Calculations on the (10-10) surface of Ba5Cr5O14 (P-3m1) (ending in Ba2CrO2 over O) with DFT (r2SCAN) yield a work function of 3.02 eV. With DFT (r2SCAN), we obtain for the (101) surface of SrRu2Ge2 (I4/mmm) (ending in half a plane of Sr over Ru) a work function of 3.03 eV. With DFT (r2SCAN), we obtain for a (001)-oriented surface of tetragonal La₅Cu₄AuAl₁₅ (#107) (top layer La, then Al, 2 Al, Cu, La, Al, 2 Al and Au) a work function of 2.61 eV. Calculations on the (110) surface of Ni3VTe2Se2 (Cmm2) (ending in half a plane of Ni over Te) with DFT (r2SCAN) yield a work function of 4.91 eV. With DFT (r2SCAN), we obtain for a (0001)-oriented surface of trigonal Mg₂B (#164) (top layer Mg, then Mg, Mg and 2 B) a work function of 3.91 eV. Calculations on a (111)-oriented surface of simple cubic elemental bismuth (#221) (top layer a half layer of Bi, then Bi) with r2SCAN+rVV10 yield a work function of 4.21 eV. In the lab, Bi (R-3m) shows a work function of 4.23 eV (single crystal, (111) face, two-photon photoemission). Calculations on the (310) surface of W4Mo5 (I4/mmm) (ending in W2Mo over 3 Mo) with DFT (r2SCAN) yield a work function of 3.96 eV. With DFT (r2SCAN), we obtain for a (110)-oriented surface of monoclinic MgAgAu₄ (#12) (top layer a half layer of Ag, then Au) a work function of 4.53 eV.